Calculated properties

| formula | symmetry | method | atomic volume [Å³/atom] | expt. |
|---|---|---|---|---|
| GdAgS2 | R-3m, No. 166 | r2SCAN+rVV10 | 21.4 | GdAgS2 (P21): volume 22.65 Å³/atom (diffraction) |
| Ni5RhIn3Sn3 | Pmm2, No. 25 | DFT (r2SCAN) | 17.4 | - |
| Y3Mn3Te8 | R-3m, No. 166 | DFT (PBE) | 32.7 | - |
| Nb3B3C | Cmcm | DFT (PBE) | 10.5 | volume 10.47 Å³/atom (diffraction) |
| K3HS2O8 | C2/c | DFT (r2SCAN) | 14.1 | volume 13.83 Å³/atom (12 K, diffraction) |
| Ag2Te4ICl | C2 | r2SCAN+rVV10 | 32.5 | - |
| Ca3MnAsF5 | P4/nmm, No. 129 | r2SCAN+U | 15.2 | - |
| BaTe3 | P-421m, No. 113 | HSEsol | 33.9 | - |
| MgZr3Nb6 | P4mm, No. 99 | DFT (r2SCAN) | 20.1 | - |
| CoSnBr5F | P21, No. 4 | r2SCAN+U | 29.5 | - |
| BiF3 | Pm-3m, No. 221 | DFT (r2SCAN) | 23.2 | BiF3 (Fm-3m): volume 12.09 Å³/atom (295 K, diffraction) |
| Sr(ClO4)2 | Fddd | r2SCAN+rVV10 | 12.3 | Sr(ClO4)2 (Pbca): volume 14.79 Å³/atom (298 K, diffraction) |
| MgTiF6 | Imma | DFT (r2SCAN) | 17.6 | - |
| ReNF4 | P1, No. 1 | r2SCAN+rVV10 | 14.7 | - |
| Mn2PdAu2 | I4/mmm, No. 139 | DFT (r2SCAN) | 16.1 | - |
| CsK4Br5 | I4/m | r2SCAN+rVV10 | 37.6 | - |